Computed values

Co5Al4Sn [P4/mmm] by r²SCAN -> E_form -0.33 eV atom⁻¹
C10H24Cu2N4O8 [P-1] by PET-OMat-S+D3(BJ) (machine-learned potential) (remark: not the ground state) -> volume per atom 8.5 Å³/atom; vs measured: volume 8.57 Å³/atom (123 K, diffraction)